First-principles data

LDA run on SnSe (P6₃/mmc, no. 194) finished: minimum optical phonon frequency ω_min at the Γ point (imaginary modes negative) = -63.30 cm^-1
GGA-PBE run on AlZnScO₄ (R3m, no. 160), (0001) biaxial strain, ε = +2% finished: atomic volume = 11.4 Å3/atom
r²SCAN run on WVS₂Se₂, sheet finished: work function φ = 5.62 eV
GGA-PBE run on Li4MnCo3O8 (R-3m), -3% biaxial strain in the (0001) plane finished: length of lattice vector a = 5.550 angstrom, c-axis lattice parameter = 14.36 angstrom, ρ = 5.038 g cm⁻³, nearest-neighbor distance averaged over all atoms = 1.962 angstrom, smallest first-neighbour distance of cobalt = 1.922 angstrom, d_max from Co to its first coordination shell = 1.931 angstrom
LDA run on Fe₄RuPd (Cmme, no. 67) finished: total magnetic moment per atom = 1.88 Bohr magnetons per atom
GGA-PBEsol run on WReO6, sheet (remark: doubtful) finished: work function φ = 6.89 eV
PET-OMat-S (machine-learned potential) run on Fe2PtPd3Ni2 (Amm2), +1.2% uniaxial strain along [010] finished: atomic volume = 13.6 Å3/atom
GGA-PBEsol run on chalcopyrite ZnSiAs₂ (I4̄2d, no. 122), (100) biaxial strain, ε = -3% (remark: doubtful) finished: relative permittivity ε_r (electronic contribution, averaged over directions) = 12.85, long-wavelength index of refraction (isotropic average) = 3.584; vs observed: unstrained ZnSiAs2 (I-42d): electronic permittivity 10.308 (in the basal plane), refractive index 3.1 (experimental value quoted from a compilation)
GGA-PBE run on Nb₄Ta₃N₇ (I4/mmm, no. 139), 57% unlike-species pairs, I4/mmm ordering finished: formation energy per atom = -0.97 eV per atom
PBEsol+U run on CrKO₂ (C2/m, no. 12) finished: total magnetic moment per atom = 0.00 Bohr magnetons per atom
rev-vdW-DF2 run on BAl₂N₂As (I4̄m2, no. 119) finished: formation energy per atom = -0.48 eV per atom
HSE06@PBE run on Na3AgO (Pm-3m), -0.8% biaxial strain in the (001) plane finished: calculated E_g = 0.46 eV
GGA-PBE run on TiAs (P6₃/mmc, no. 194), biaxially strained by +2% in the (0001) plane, cell otherwise fixed finished: nearest-neighbor distance averaged over all atoms = 2.602 angstrom, smallest first-neighbour distance of arsenic = 2.575 angstrom, d_max from As to its first coordination shell = 2.684 angstrom
GGA-PBE run on HfSSe (P2/m, no. 10), biaxially strained by +2.25% in the (100) plane, cell otherwise fixed finished: calculated minimum direct band gap = 0.830 eV
r²SCAN run on In₂AuCu₂ (P3m1, no. 156), (101̄0) biaxial strain, ε = +2% finished: electronic density of states near the Fermi level (within about 0.2 eV) = 0.239 states/eV per atom
r2SCAN+D3(BJ)-ATM run on SnTi₂Ba₃O₉ (Cmmm, no. 65) finished: atomic volume = 13.1 Å3/atom